Calculated properties

According to LDA, an ultrathin sheet of magnesium tin sulfide (MgSnS2) (uniaxial ε = +4% along the shortest lattice translation) (remark: doubtful) has a CBM effective mass of 0.46 m_0.
According to PBE, tetragonal tungsten molybdenum oxide (WMoO6) (P4/mmm, No. 123) has a formation energy from the elements of -2.0 eV per atom.
At the LDA level, rock-salt InSe (Fm-3m) (remark: doubtful: it includes the strain energy of another functional's geometry) shows a formation energy from the elements of -0.4 eV per atom. In experiments on InSe (phase not stated), the formation enthalpy is -118 kJ/mol, or -0.6115 eV/atom (powder, 298.15 K, uncertainty 13 kJ/mol, auxiliary data not documented, oxygen combustion calorimetry).
At the PBE level, tetragonal yttrium scandium indium nitride (YSc2InN4) (I4/mmm, No. 139) shows a V/N of 13 Å³/atom.
According to PBE+D3(BJ), monoclinic MnC2O6 (P2_1/c, No. 14) ((001)-plane biaxial strain: -2.4%) has a total magnetic moment per atom of 0.3 μB per atom.
At the PBE level, tetragonal chromium osmium boride (Cr3Os5B2) (P4/mbm, No. 127) shows a total magnetic moment per atom of 0.4 μB per atom.
According to r²SCAN0, B1 KBr has a computed E_gap of 6.8 eV. In experiments on it, the band gap is 7.4 eV.
At the LDA level, tetragonal HfSnSi2O8 (I-4m2, No. 119) shows a directional harmonic mean hole mass ⟨1/mh*⟩⁻¹ of 2.341 m_0.
At the BLYP level, CsPbI3 (Pm-3m) shows a bulk modulus of 12 GPa. Experimentally, CsPbI3 (Pnma) has a bulk modulus of 14 GPa (powder, synchrotron XRD in a diamond anvil cell).
At the WC level, orthorhombic ScAgSTe (Pmm2, No. 25) shows a formation energy from the elements of -0.9 eV per atom.
At the PBEsol level, AlB3N3P (Cm) (+1% biaxial strain in the (001) plane) (remark: doubtful) shows a directional harmonic mean hole mass ⟨1/mh*⟩⁻¹ of 0.402 m_0.
According to PBEsol, tetragonal MnCoPd3Ni3 intermetallic (P-4m2, No. 115) ([001] axis strained uniaxially by -2%) has an a-axis lattice constant of 3.694 Å, a c lattice constant of 7.252 Å, a D_calc of 10.22 g/cm³, a mean nearest-neighbour distance of 2.529 Å, a shortest bond length from Co to its first coordination sphere of 2.495 Å and a largest Co–ligand distance in the first coordination shell of 2.612 Å.
According to RPBE, orthorhombic titanium silicide (TiSi) (Cmmm, No. 65) (remark: without LO-TO splitting) has a top zone-centre optical mode of 345 cm⁻¹.
According to rev-vdW-DF2, SbB2N3 (Cmcm) (at 4 GPa) has a D_calc of 4.754 g/cm³, a mean nearest-neighbour distance of 1.551 Å and a mean distance d_avg of the 2 nearest atoms from the Sb site of 2.007 Å.
At the PBE+D3(BJ) level, hexagonal zinc tin nitride (ZnSnN2) (P-6m2, No. 187) shows a D_calc of 5.922 g/cm³, a mean nearest-neighbour distance of 1.993 Å, an a-axis lattice constant of 3.452 Å, a c lattice constant of 5.764 Å and a mean distance d_avg of the 3 nearest atoms from the Sn site of 1.993 Å.
According to PBE0@PBE, an ultrathin sheet of gallium sulfide (GaS) has a computed minimum vertical band gap of 4.054 eV.
At the HSE06@PBE level, CdZnCl4 (C2/m) (+3% shear strain between [010] and [001]) shows a computed E_gap of 5.0 eV.
According to PBEsol, orthorhombic MnFeNi6 intermetallic (Cmmm, No. 65) ((001)-plane biaxial strain: +3%) has a total magnetic moment per atom of 1.2 μB per atom.
At the PBE level, Y2GaAlN4 (P3m1) (at 3 GPa) shows a CBM effective mass of 0.19 m_0.
According to MACE-MPA-0 (machine-learned potential), tetragonal barium lead zirconium oxide (BaPbZr2O6) (P4/mmm, No. 123) has a C44 of 63.99 GPa, a ν_VRH of 0.288, an isotropic aggregate VP of 6.159 km s⁻¹, a transverse sound velocity vt of the polycrystalline aggregate of 3.358 km s⁻¹ and a Debye temperature (elastic) of 450.5 K.
According to PBE, hexagonal platinum molybdenum sulfide (PtMoS4) (P-6m2, No. 187) has a DOS within ~0.2 eV of EF of 0.521 states/eV per atom.
According to PBE+SOC, rhombohedral NbTaW2Mo4 intermetallic (R-3m, No. 166) has a DOS within ~0.2 eV of EF of 0.468 states/eV per atom.
At the PBEsol level, tetragonal lithium hafnium tungsten oxide (Li2HfWO6) (P4/m, No. 83) shows a formation energy from the elements of -2.5 eV per atom.
According to PBE, rock-salt SnSe has a V/N of 28 Å³/atom. Experiment gives it a volume of 27.27 Å³/atom (diffraction).